Calculated properties

When L10 CoNi (P4/mmm) (at 10 GPa) is calculated with DFT-PBEsol, the average DOS within approximately ±0.2 eV of the Fermi level is 1.037 states/eV per atom, the average Fermi velocity is 3.560 10⁵ m/s, the electron spin polarization in an energy window around EF is -72.76 % and the largest on-site spin moment is 1.709 Bohr magnetons. Measurements on CoNi (alloy, Fm-3m) at ambient pressure find an ordered moment of 1.8 μB (for Co, neutron diffuse scattering).

We ran DFT-PBEsol on rhombohedral CeB3C3 (R3m) (under biaxial strain of +3% in the (0001) plane, other dimensions fixed) (remark: doubtful) and found that its average DOS within approximately ±0.2 eV of the Fermi level is 0.627 states/eV per atom, its electron spin polarization in an energy window around EF is 53.63 % and its largest on-site spin moment is 0.361 Bohr magnetons.

We ran DFT-PBE on cubic W3Pt (Pm-3m) and found that its average DOS within approximately ±0.2 eV of the Fermi level is 0.743 states/eV per atom and its average Fermi velocity is 6.278 10⁵ m/s.

We ran DFT-PBEsol on rhombohedral ZrVN2 (R-3m) and found that its average DOS within approximately ±0.2 eV of the Fermi level is 0.487 states/eV per atom and its average Fermi velocity is 4.478 10⁵ m/s.

We ran DFT-PBEsol on Fe4CoPtNi2 (P4/mmm) and found that its average DOS within approximately ±0.2 eV of the Fermi level is 0.914 states/eV per atom, its electron spin polarization in an energy window around EF is -27.36 % and its largest on-site spin moment is 2.603 Bohr magnetons.

We ran BLYP on tetragonal SiSn (I-4m2) (remark: doubtful) and found that its average DOS within approximately ±0.2 eV of the Fermi level is 0.070 states/eV per atom.

When IrOS (Cmmm) is calculated with MS2, the average DOS within approximately ±0.2 eV of the Fermi level is 0.534 states/eV per atom.

When antiperovskite Ni3ZnN (using the Mn3ZnN cell parameters) is calculated with SCAN, the average DOS within approximately ±0.2 eV of the Fermi level is 0.700 states/eV per atom and the largest on-site spin moment is 0.000 Bohr magnetons.

We ran PBE+D3(BJ) on hexagonal TiSSe (P-6m2) (remark: doubtful) and found that its average DOS within approximately ±0.2 eV of the Fermi level is 0.354 states/eV per atom.

When orthorhombic TaNbN2 (Pmma) (ε_[010] = +1%, uniaxial) is calculated with vdW-DF, the average DOS within approximately ±0.2 eV of the Fermi level is 0.181 states/eV per atom.

We ran DFT-r2SCAN on orthorhombic InSe (Pnma) and found that its average DOS within approximately ±0.2 eV of the Fermi level is 0.222 states/eV per atom.

We ran PBE+rVV10L on SnCd2Te3 (I4/mmm) and found that its average DOS within approximately ±0.2 eV of the Fermi level is 0.281 states/eV per atom.

We ran DFT-r2SCAN on cubic Hf3ZrN4 (Pm-3m) and found that its average DOS within approximately ±0.2 eV of the Fermi level is 0.311 states/eV per atom.

We ran DFT-r2SCAN on trigonal ZrTaNb2N4 (P3m1) (-2.4% (0001) biaxial strain) and found that its average DOS within approximately ±0.2 eV of the Fermi level is 0.193 states/eV per atom, its E_strained − E_unstrained is 30.45 meV/atom and its mean in-plane stress σ∥ (positive = tensile) is -19.11 GPa.

When trigonal AuNiPdSn (P3m1) is calculated with revPBE (remark: doubtful: the k-mesh, or the interpolation on it, may be too coarse), the average DOS within approximately ±0.2 eV of the Fermi level is 0.484 states/eV per atom.

We ran DFT-r2SCAN on HfNbWC3 (P3m1) (on the lattice of TaNbWC3) and found that its average DOS within approximately ±0.2 eV of the Fermi level is 0.329 states/eV per atom.

When TaVS5 (Pm) (at 10 GPa) is calculated with DFT-r2SCAN, the average DOS within approximately ±0.2 eV of the Fermi level is 0.490 states/eV per atom.

When monoclinic AlW3 (P2/m) is calculated with DFT-PBE, the average DOS within approximately ±0.2 eV of the Fermi level is 0.645 states/eV per atom and the average Fermi velocity is 3.955 10⁵ m/s.

When CrVO3 (R3c) (+4.5% shear strain between [1-100] and [11-20]) is calculated with DFT-r2SCAN, the average DOS within approximately ±0.2 eV of the Fermi level is 0.273 states/eV per atom, the electron spin polarization in an energy window around EF is -100 % and the largest on-site spin moment is 2.277 Bohr magnetons.

We ran DFT-PBE on cubic LiNiGa2 (Fm-3m) and found that its average DOS within approximately ±0.2 eV of the Fermi level is 0.265 states/eV per atom and its average Fermi velocity is 9.128 10⁵ m/s.

When orthorhombic Mn2PtPdNi4 (Pmmm) is calculated with DFT-PBEsol, the average DOS within approximately ±0.2 eV of the Fermi level is 1.020 states/eV per atom, the electron spin polarization in an energy window around EF is 10.08 % and the largest on-site spin moment is 3.304 Bohr magnetons.

When trigonal NbWSe2Te2 (P3m1) (under biaxial strain of -3% in the (0001) plane, other dimensions fixed) is calculated with PBE+D3(BJ), the average DOS within approximately ±0.2 eV of the Fermi level is 0.757 states/eV per atom, the E_strained − E_unstrained is 25.43 meV/atom and the mean in-plane stress σ∥ (positive = tensile) is -5.825 GPa.

We ran DFT-PBEsol on rhombohedral La2CF (R-3m) and found that its average DOS within approximately ±0.2 eV of the Fermi level is 0.362 states/eV per atom, its average Fermi velocity is 5.622 10⁵ m/s, its free-carrier plasma energy averaged over all directions is 4.373 eV, its ωp (basal plane) is 4.561 eV, its ωp ∥ c is 3.969 eV and its directionally averaged resistivity–mean free path product is 16.12 10⁻¹⁶ Ω m².

We ran DFT-PBEsol on BaSn (Cmcm) and found that its average DOS within approximately ±0.2 eV of the Fermi level is 0.411 states/eV per atom and its average Fermi velocity is 3.343 10⁵ m/s.

When trigonal TaSnSe4 (P-3m1) is calculated with r2SCAN+rVV10, the average DOS within approximately ±0.2 eV of the Fermi level is 0.327 states/eV per atom.

We ran DFT-PBE on rhombohedral PbSiAs2 (R3m) and found that its average DOS within approximately ±0.2 eV of the Fermi level is 0.436 states/eV per atom.

When LiCo2GaO4 (C2/m) is calculated with revPBE (remark: doubtful), the average DOS within approximately ±0.2 eV of the Fermi level is 0.079 states/eV per atom.

We ran RPBE on rocksalt GaAs and found that its average DOS within approximately ±0.2 eV of the Fermi level is 0.595 states/eV per atom and its average Fermi velocity is 9.015 10⁵ m/s.

We ran DFT-r2SCAN on HfZrC2 (P4/mmm) (-3.6% uniaxial strain along [001]) and found that its average DOS within approximately ±0.2 eV of the Fermi level is 0.116 states/eV per atom, its E_strained − E_unstrained is 27.12 meV/atom and its σ_uniaxial (tensile > 0) is -19.87 GPa.

We ran PBE+D4 on tetragonal In2CO (P4/mmm) (remark: doubtful) and found that its average DOS within approximately ±0.2 eV of the Fermi level is 0.159 states/eV per atom.

When tetragonal Al2Rh (P4/mmm) is calculated with DFT-PBE, the average DOS within approximately ±0.2 eV of the Fermi level is 0.423 states/eV per atom and the average Fermi velocity is 7.203 10⁵ m/s.

When fcc In is calculated with DFT-PBEsol, the average DOS within approximately ±0.2 eV of the Fermi level is 0.448 states/eV per atom and the average Fermi velocity is 14.70 10⁵ m/s.